Compound, Symmetry, Case, Method, Remark, Result, experiment
trigonal Al5InAs3Sb3, P3m1, -, PET-OMAD-S (machine-learned potential), -, E_form -0.21 eV/atom, -
triclinic ZnMg3Cd2Te6, P1, -, r²SCAN, -, mh* (harmonic average over directions) 0.340 m_0; highest Γ-point phonon frequency of the simulation cell 262.3 cm⁻¹; formation energy referenced to the Cc phases of CdZn2Te3 and CdMg2Te3 4.927 meV atom⁻¹, -
hexagonal SnGaTi4, P-6m2, -, GGA-PBEsol, -, bulk modulus 127 GPa, -
Ca2MgCrO6, I4/m, -, HSE, -, E_form -2.24 eV/atom, -
KRhSe2, P-3m1, -, HSE, -, calculated lowest direct bandgap 2.122 eV, -
tetragonal ordered PbSe0.5Te0.5, P4/nmm, -, PET-OMat-S (machine-learned potential), without LO-TO splitting, top zone-centre optical mode 120 cm⁻¹, -
trigonal BeCdSSe, P3m1, -, optB86b-vdW, -, mean atomic volume 21.1 Å³ per atom, -
tetragonal Al2GaZnIn, I4mm, -, GGA-PBEsol, -, calculated energy band gap 0.00 eV, -
cubic CdPtNbLi, F-43m, -, WC, -, calculated energy band gap 0.59 eV, -
orthorhombic NiCoGeSi, Pmn2_1, at the lattice parameters of IrNiGeSi, GGA-PBEsol, -, EPC constant λ 0.281; electron mean free path (EMFP) at room temperature 5.674 nm, -
trigonal ordered Cd0.75Hg0.25S0.25Te0.75, P3m1, "ε_[11-20] = -1.5%, uniaxial", PET-MAD-S 1.6 (machine-learned potential), -, softest optical mode frequency at q = 0 (negative if unstable) 20.97 cm⁻¹, -
tetragonal W2VNb, P4/mmm, -, HSE, -, calculated energy band gap 0.00 eV, -
tetragonal SnZnRb2Te4, I-42m, -, OFR2, -, effective mass of electrons 0.34 m_0, -
cubic MnCr2Ta, F-43m, under biaxial strain of -1.2% in the (111) plane, r²SCAN, -, softest optical mode frequency at q = 0 (negative if unstable) 228.5 cm⁻¹, -
monoclinic ScYNaKTe4, P2/m, -, LDA, -, mh* (harmonic average over directions) 0.268 m_0, -
tetragonal AlInScZr, I4/mmm, -, r²SCAN, -, mean atomic volume 20.6 Å³ per atom, -
trigonal VNbZr2N4, P3m1, -, r²SCAN, -, ρph(300 K) in the ab plane 95.87 μΩ·cm; c-axis resistivity due to electron-phonon scattering at room temperature 75.97 μΩ·cm; EPC constant λ 0.806; electron mean free path (EMFP) at room temperature 2.749 nm, -
hexagonal Ca2Zn2SiAl, P-6m2, -, PET-OMAD-S (machine-learned potential), -, VRH shear modulus G 29.27 GPa; Young's modulus (Voigt–Reuss–Hill average) 72.45 GPa; elastic tensor component C11 123.7 GPa; elastic tensor component C12 35.34 GPa; elastic tensor component C13 37.95 GPa; elastic tensor component C33 35.93 GPa, -
double perovskite AgCs2SbBr6, Fm-3m, -, GGA-PBEsol, without LO-TO splitting, top zone-centre optical mode 172 cm⁻¹, -
tetragonal Bi4SnAl2Zn, I-42m, -, GGA-PBEsol, -, D(E) averaged from about 0.2 eV below to about 0.2 eV above EF 0.066 states/eV per atom; VRH shear modulus G 19.01 GPa; Young's modulus (Voigt–Reuss–Hill average) 49.46 GPa; elastic tensor component C11 57.97 GPa; elastic tensor component C12 33.91 GPa; elastic tensor component C13 32.58 GPa, -
WC-type NbN, P-6m2, -, GGA-PBEsol, doubtful, ρph(300 K) in the ab plane 27.70 μΩ·cm; c-axis resistivity due to electron-phonon scattering at room temperature 38.73 μΩ·cm; EPC constant λ 0.101; electron mean free path (EMFP) at room temperature 20.21 nm, NbN (Fm-3m): electron–phonon coupling constant 0.906 (by McMillan's formula); NbN (phase not stated): resistivity 78 μΩ cm
monoclinic ordered Cd0.2Mg0.2Zn0.6S0.2Te0.8, Cm, -, MACE-MPA-0 (machine-learned potential), -, isotropic aggregate VS 1.931 km/s; Debye temperature derived from elastic moduli 207.4 K, -
monoclinic Ga4InAgTe3SSe4, Cm, -, r²SCAN, -, highest Γ-point phonon frequency of the simulation cell 304.3 cm⁻¹; formation energy referenced to the P-42m phases of AgInGa4S4Se4 and AgInGa4Te4Se4 3.86 meV atom⁻¹, -
La2PtZnN, P4/mmm, -, r²SCAN, -, mean atomic volume 20.7 Å³ per atom, -